compound	space group	case	measured	method	remark	result
ordered In0.4Ga0.6Sb	#22	Sn_{Sb} center (next to 4 Ga and 2 Sb), 1 of 15 replaced	-	r2SCAN	-	mean density of states in a window of roughly ±0.4 eV centred on EF 0.382 states/eV per atom
Nb2CN	#187	neutral Va_{Nb} center (next to 6 N), supercell of 32 atoms	-	PBEsol+D3(BJ)-ATM	-	mean density of states in a window of roughly ±0.4 eV centred on EF 0.397 states/eV per atom
HfGaS	#129	neutral S_{Ga} center, supercell of 48 atoms	-	N12	doubtful	mean density of states in a window of roughly ±0.4 eV centred on EF 0.282 states/eV per atom
Ag5Al3	#160	Si_{Al} center (site 1 of 3), 1 of 12 replaced	-	r2SCAN	doubtful	mean density of states in a window of roughly ±0.4 eV centred on EF 0.254 states/eV per atom
Mg6VFeO8	#123	neutral vanadium-on-Mg antisite (site 1 of 3), supercell of 32 atoms	-	r2SCAN	doubtful	mean density of states in a window of roughly ±0.4 eV centred on EF 0.191 states/eV per atom; spin polarization near EF 37.37 %
Ti	#191	La_{Ti} center (14-fold site), dopant: La, 11.1%	-	LDA	-	mean density of states in a window of roughly ±0.4 eV centred on EF 1.346 states/eV per atom
Mn2B	#140	Mg_{Mn} center, 1 of 16 replaced	-	r2SCAN	doubtful	mean density of states in a window of roughly ±0.4 eV centred on EF 0.423 states/eV per atom; spin polarization near EF -20.07 %; total spin moment per cell 6.346 Bohr magnetons; maximum local spin moment 2.904 Bohr magnetons
TaMn4Ru	#216	Ag_{Ru} center, 1 of 4 replaced	-	PBEsol	doubtful: the average over energy may be far from the value at the Fermi level itself, and can even change the other way	mean density of states in a window of roughly ±0.4 eV centred on EF 1.278 states/eV per atom
GdFeO3-type YVO3	-	-	ordered moment = 1.72 μB (low-temperature perovskite phase (below 75 K), single crystal, for V, neutron diffraction magnetic refinement)	LDA	-	mean density of states in a window of roughly ±0.4 eV centred on EF 0.483 states/eV per atom; spin polarization near EF 95.27 %; maximum local spin moment 1.969 Bohr magnetons
Zr2TiSe3Te3	Cm	-	-	rev-vdW-DF2	-	mean density of states in a window of roughly ±0.4 eV centred on EF 0.364 states/eV per atom
Y8Sb3PTe4	#166	-	-	SOGGA	-	mean density of states in a window of roughly ±0.4 eV centred on EF 0.399 states/eV per atom
Nb3Mo2CrN6	C2/m	-	-	optB88-vdW	not the ground state; doubtful	mean density of states in a window of roughly ±0.4 eV centred on EF 0.463 states/eV per atom
AlB2-type ScB2	-	Pb_{Sc} center, 1 of 8 replaced	-	optB88-vdW	-	mean density of states in a window of roughly ±0.4 eV centred on EF 0.317 states/eV per atom
AuInSn	#8	neutral Sn_{i} center, supercell of 36 atoms	-	HISS	-	mean density of states in a window of roughly ±0.4 eV centred on EF 0.287 states/eV per atom
ScCu5Sn2	P4/mmm	neutral Sn vacancy (12-fold site), 32-atom cell	-	r2SCAN-L	-	mean density of states in a window of roughly ±0.4 eV centred on EF 0.370 states/eV per atom
AuCu4Sn	#216	neutral Va_{Sn} center, supercell of 24 atoms	-	vdW-DF2	-	mean density of states in a window of roughly ±0.4 eV centred on EF 0.382 states/eV per atom
Fe3Sn	#194	Co_{Fe} center, 1 of 18 replaced	-	r2SCAN	-	mean density of states in a window of roughly ±0.4 eV centred on EF 0.519 states/eV per atom; spin polarization near EF -27.10 %; total spin moment per cell 44.46 Bohr magnetons; maximum local spin moment 2.666 Bohr magnetons
fcc Ir	Fm-3m	Re substituting for Ir, 6.25% Re	-	MS-PBEl	-	mean density of states in a window of roughly ±0.4 eV centred on EF 0.901 states/eV per atom
BaLaPd2Ga2	P-3m1	-	-	HSEsol	-	mean density of states in a window of roughly ±0.4 eV centred on EF 0.645 states/eV per atom
TaVCrC2	R3m	-	-	r2SCAN	-	mean density of states in a window of roughly ±0.4 eV centred on EF 0.662 states/eV per atom
NpIr2	#227	-	ordered moment = 0.6 μB (cubic Laves phase (MgCu2 type), for Np, neutron diffraction or Mössbauer)	PBEsol	-	mean density of states in a window of roughly ±0.4 eV centred on EF 2.160 states/eV per atom; spin polarization near EF 63.03 %; maximum local spin moment 3.284 Bohr magnetons
MnFeAl2	#63	neutral Al_{Fe} center, supercell of 32 atoms	-	PBEsol	-	mean density of states in a window of roughly ±0.4 eV centred on EF 0.948 states/eV per atom; spin polarization near EF -66.49 %; total spin moment per cell 18.72 Bohr magnetons; maximum local spin moment 2.163 Bohr magnetons
MgHfPt14	#123	neutral Hf_{Pt} center (site 1 of 5), supercell of 32 atoms	-	PBEsol	-	mean density of states in a window of roughly ±0.4 eV centred on EF 0.968 states/eV per atom
VS	#187	neutral H_{i} center, supercell of 36 atoms	-	PBEsol	-	mean density of states in a window of roughly ±0.4 eV centred on EF 0.662 states/eV per atom